Li2ZnCl4 (Pnma): theory against experiment

Volume: calculated: r2SCAN+rVV10 19.85 Å³/atom; DFT-r2SCAN 20.4 Å³/atom | lab: 20.68 Å³/atom (diffraction)